DFT results

Within r2SCAN+D3(BJ), beta-V₂O₅ in P2₁/m is found to have a theoretical band gap of 1.81 eV. Experimentally, V2O5 (orthorhombic Pmmn) has an optical gap of 2.11 eV (powder, 300 K, UV-vis diffuse reflectance).

tetragonal AlBP₂ in P-4m2 (-1.5% uniaxial deformation along [110]) was studied in r2SCAN+D3(BJ), where its theoretical band gap equals 0.71 eV.

Within DFT (PBEsol), tetragonal Co₂GeS₄ in I-42m is found to have a theoretical band gap of 0.00 eV.

Within DFT (PBEsol), zinc blende CdS (+3% (111) biaxial strain) is found to have a theoretical band gap of 0.81 eV. In the lab, unstrained CdS (sphalerite, F-43m) shows a band gap of 2.42 eV (298 K).

monoclinic Be₄Si₃CN₈ in C2 was studied in B3LYP, where its theoretical band gap equals 5.49 eV.

Within r2SCAN-L, trigonal Ga₃P₂As in P3m1 (-3% (0001) biaxial strain) is found to have a theoretical band gap of 1.27 eV.

Within DD-RSH-CAM, rhombohedral perovskite BiAlO₃ (shear strain of +4.5% between the [1-100] and [11-20] directions) is found to have a theoretical band gap of 4.47 eV.

monoclinic Cu₂NiZrO₄ in P2/m was studied in PBEsol+SOC, where its theoretical band gap equals 0.56 eV.

VPdNi2Ge2 in P4mm (at 15 GPa) was studied in HISS, where its theoretical band gap equals 0.00 eV.

Within DFT-LDA, trigonal BaIrSnO₆ in P312 (remark: not the ground state) is found to have a theoretical band gap of 0.00 eV.

trigonal YScInN₃ in P3m1 (-2% (0001) biaxial strain) was studied in DD-RSH-CAM, where its theoretical band gap equals 2.14 eV.

tetragonal CoV in P4/mmm was studied in AM05, where its theoretical band gap equals 0.00 eV.

orthorhombic InAl₅Sb₆ in C222 was studied in DFT (r2SCAN), where its theoretical band gap equals 1.44 eV.

hexagonal Ti₃Pd₃GeSi₂ in P-62m was studied in DFT (r2SCAN), where its theoretical band gap equals 0.00 eV.

triclinic Mg₆SO₃Se₂ in P1 (P = 6 GPa) was studied in evGW0@r2SCAN, where its theoretical band gap equals 4.96 eV.

Within HSE03, tetragonal Sr₂PdAgN in P4/mmm is found to have a theoretical band gap of 0.00 eV.

Within OFR2, tetragonal ZrNbSb in I4/mmm is found to have a theoretical band gap of 0.00 eV.

Li4NI in R-3m was studied in DFT-LDA, where its theoretical band gap equals 1.62 eV.

Within AM05, trigonal GaAlBP₃ in P3m1 (ε_biax = +1.5% in the (0001) plane, all other strains zero) is found to have a theoretical band gap of 1.00 eV.

orthorhombic SbF₃ in Cmcm was studied in hybrid DFT (HSE06), where its theoretical band gap equals 5.08 eV. Experiment gives SbF3 (Ama2) an optical gap of 4.3 eV (UV-vis-NIR absorption edge).

tetragonal LaRu₂SiAs in I4mm (-0.5% (001) biaxial strain) was studied in hybrid DFT (HSE06), where its theoretical band gap equals 0.00 eV.

Within DFT (PBEsol), tetragonal Rb₂AsOF₅ in I4mm (+1% (110) biaxial strain) is found to have a theoretical band gap of 3.45 eV.

monoclinic Lu₄N₂O₃ in C2/m was studied in hybrid DFT (HSE06), where its theoretical band gap equals 3.12 eV.

TiIrRhIn in I-4m2 (-1% biaxial strain in the (001) plane) was studied in DFT (PBEsol), where its theoretical band gap equals 0.00 eV.